ordered HfS0.25Se1.75 [Pm], Ta dopant on a Hf site (Ta_Hf) (site 3 of 4), substitution level 1/8 by r2SCAN+D3(BJ) -> computed E_LUMO − E_HOMO 0.000 eV
GaAl2N3 [I-4m2], (100) surface, 7.8 Å film by HISS -> computed electronic band gap 3.98 eV; vs expt.: GaAl2N3 (alloy, P63mc): band gap = 4.87 eV (film, optical transmittance and reflectance)